## NiAl₃ (nickel trialuminide) in C2/m, (0 1 0) surface, film thickness 8.3 Å
rev-vdW-DF2 results
work function Φ: 4.50 eV

## NiFe (1 1 0) surface in P4/nmm, film thickness 3.5 Å
DFT-LDA results
work function Φ: 4.59 eV

## hexagonal close-packed iridium (101̄0) surface, film thickness 9.4 Å
r2SCAN meta-GGA results
work function Φ: 5.60 eV
expt.: Ir (Fm-3m): work function = 5.6 eV (typical value)

## Ag₂CuSn (1 0 0) surface in P2₁/m, film thickness 14.6 Å
PW91 results
work function Φ: 4.34 eV

## hexagonal close-packed nickel (0001) surface, film thickness 10.2 Å
DFT (PBE) results
work function Φ: 5.07 eV
expt.: Ni (phase not stated): work function = 5.22 eV (one particular crystal face)

## Fe₃Ni (0 1 0) surface in Cmmm, film thickness 3.9 Å
optB86b-vdW results
work function Φ: 4.96 eV

## MnFeNi₂ (1 0 0) surface in I4̄m2, film thickness 3.5 Å
DFT-LDA results
remark: not the ground state
work function Φ: 4.56 eV

## LiSr₂Ge₃ (0 1 0) surface in Pnnm, film thickness 11.7 Å
DFT (PBE) results
work function Φ: 2.05 eV

## Pt₂GeSi (1 0 0) surface in Pmn2₁, film thickness 3.7 Å
DFT (PBE) results
work function Φ: 4.84 eV

## ZnSb₂ (0 0 1) surface in Pa3̄, film thickness 13.1 Å
r²SCAN+D4 results
work function Φ: 4.76 eV

## B20 NiSi in P213, (001) surface, 11.2 Å film
r2SCAN meta-GGA results
work function Φ: 4.78 eV
expt.: NiSi (Pnma): work function = 4.82 eV

## MoTe₂ (molybdenum ditelluride), substitutional Sb on the Te site in a sheet, 12.5% Sb substitution
DFT (PBEsol) results
remark: doubtful
work function Φ: 4.99 eV

## GeBi₂Te₄, neutral Te-on-Bi antisite defect in a sheet, +1% in-plane biaxial strain, 28-atom supercell
RPBE results
work function Φ: 4.25 eV

## HfN (hafnium nitride) in P6₃/mmc, (101̄0) surface, film thickness 10.9 Å
DFT (PBE) results
work function Φ: 3.85 eV
expt.: HfN (Fm-3m): work function = 3.7 eV

## Hf₂N₂Se (101̄1) surface in P3̄m1, film thickness 8.4 Å
vdW-DF results
work function Φ: 3.07 eV

## rock-salt zirconium nitride (0 0 1) surface, film thickness 6.8 Å
DFT (PBEsol) results
work function Φ: 2.22 eV
expt.: ZrN (Fm-3m): work function = 3.9 eV

## FeB-type YNi in Pnma, (010) surface, 6.2 Å film
DFT (PBE) results
work function Φ: 3.49 eV

## graphite (carbon) in P6₃/mmc, sheet, 1 layer thick
HSE06 hybrid DFT results
remark: doubtful
work function Φ: 4.30 eV
expt.: C (graphene, P63/mmc): work function = 4.39 eV (monolayer, threshold X-PEEM)

## HfZr2Se5Te in Cm, sheet, 2 layers
PBE+rVV10L results
remark: doubtful
work function Φ: 5.10 eV

## LiPd₂Cu (1 1 0) surface in Fm3̄m, film thickness 8.5 Å
DFT (PBEsol) results
work function Φ: 4.36 eV

## CoNiSi₂ (1 0 0) surface in P2₁, film thickness 4.4 Å
r2SCAN meta-GGA results
work function Φ: 4.78 eV

## hcp terbium (0001) surface, film thickness 5.6 Å
r2SCAN meta-GGA results
work function Φ: 3.75 eV
expt.: Tb (P63/mmc): work function = 3 eV (quoted in a compiled table of the elements' work functions)

## WPt3 in I4/mmm, (100) surface, 7.8 Å film
DFT-LDA results
work function Φ: 5.70 eV

## fluorite-type nickel disilicide (1 1 0) surface, film thickness 7.6 Å
revPBE results
work function Φ: 4.42 eV
expt.: NiSi2 (Fm-3m): work function = 5.03 eV

## DyMn₂Si₂ (1 0 0) surface in I4/mmm, film thickness 3.9 Å
DFT (PBEsol) results
work function Φ: 4.23 eV

## NbWMo in Fmm2, (010) surface, 9.0 Å film
DFT (PBEsol) results
work function Φ: 4.65 eV

## IrCoSi4 in R-3m, (11-20) surface, 3.9 Å film
DFT (PBE) results
work function Φ: 4.84 eV

## PdAuCuSn₂ (112̄0) surface in P3m1, film thickness 4.4 Å
DFT (PBEsol) results
work function Φ: 4.49 eV

## TaWMo₂ (1 1 0) surface in Fm3̄m, film thickness 4.5 Å
r²SCAN+SOC results
work function Φ: 4.49 eV

## YCI in C2/m, sheet, 2L
PBE+rVV10L results
work function Φ: 4.40 eV

## GaSn in I-4m2, (100) surface, 16.6 Å film
DFT-LDA results
work function Φ: 4.21 eV

## monoclinic CoGe in C2/m, (100) surface, 17.0 Å film
DFT (PBE) results
work function Φ: 4.02 eV